Simulation summary

At the r2SCAN level, Hf₂MnIr intermetallic (P4/mmm) shows a volume per atom of 16.4 Å3/atom.

According to PBEsol, CoTi2S4 (Fd-3m) has a volume per atom of 16.6 Å3/atom.

At the r2SCAN level, thiospinel FeInCrS₄ (Imma) shows a volume per atom of 19.6 Å3/atom.

According to PBE, the lithium samarium gold oxide LiSm₂AuO₆ (P2₁/c) (no spin) has a volume per atom of 12.3 Å3/atom.

At the HSEsol level, the cesium sodium phosphide CsNaP₃ (Fmmm) shows a volume per atom of 25.8 Å3/atom.

At the r2SCAN level, LaRhTe (R3m) shows a volume per atom of 24.9 Å3/atom.

At the r2SCAN level, the potassium scandium telluride KScTe₂ (R3̄m) shows a volume per atom of 32.6 Å3/atom.

At the PBE level, the titanium molybdenum boride TiMo₄B₁₅ (P6̄m2) shows a volume per atom of 8.5 Å3/atom.

At the r²SCAN+rVV10 level, Tl2Hg3Se3S (C2) shows a volume per atom of 27.1 Å3/atom.

According to HSE06, Na2ZnS2 (Ibam) has a volume per atom of 21.3 Å3/atom.

At the PBE level, the manganese boride MnB₄ (P2₁/c) shows a volume per atom of 7.2 Å3/atom. In the lab, MnB4 (C2/m) shows a volume of 7.33 Å³/atom (diffraction).

According to r²SCAN+rVV10, CsSc(SeO₃)₂ (P6₃mc) has a volume per atom of 17.9 Å3/atom. Experimentally, CsSc(SeO3)2 (Pnma) has a volume of 17.12 Å³/atom (298 K, diffraction).

At the r2SCAN level, Lu₂Ni₂Al intermetallic (Immm) shows a volume per atom of 17.5 Å3/atom.

At the r²SCAN+rVV10 level, Cs₄FeS₂I₂ (Immm) shows a volume per atom of 40.7 Å3/atom.

At the r2SCAN level, the lutetium ruthenium oxide LuRuO₄ (C2/c) shows a volume per atom of 11.5 Å3/atom.

According to PBE, the iron thallium arsenide FeTlAs (P4/mmm) has a volume per atom of 21.9 Å3/atom.

At the r2SCAN level, the actinium iron germanide AcFe₂Ge₂ (I4/mmm) shows a volume per atom of 19.6 Å3/atom.

At the r²SCAN+rVV10 level, the thallium mercury selenide Tl₂Hg₃Se₄ (Pnna) shows a volume per atom of 28.6 Å3/atom. When Tl2Hg3Se4 (C2/c) is measured, the volume is 27.26 Å³/atom (293 K, diffraction).

At the r²SCAN+rVV10 level, SiAsH (R3̄) shows a volume per atom of 17.6 Å3/atom.

At the r2SCAN level, the barium gold fluoride BaAuF (Pnma) shows a volume per atom of 23.9 Å3/atom.

According to r²SCAN+rVV10, Ca2Cu2ThSe5 (C2/m) has a volume per atom of 23.6 Å3/atom.

According to r2SCAN, LaYS3 (Cmcm) has a volume per atom of 24.6 Å3/atom.

According to r2SCAN, ZnGeAsP (I212121) has a volume per atom of 21.2 Å3/atom.

At the PBE level, the silver lanthanum oxide AgLaO₂ (P6₃/mmc) shows a volume per atom of 19.7 Å3/atom.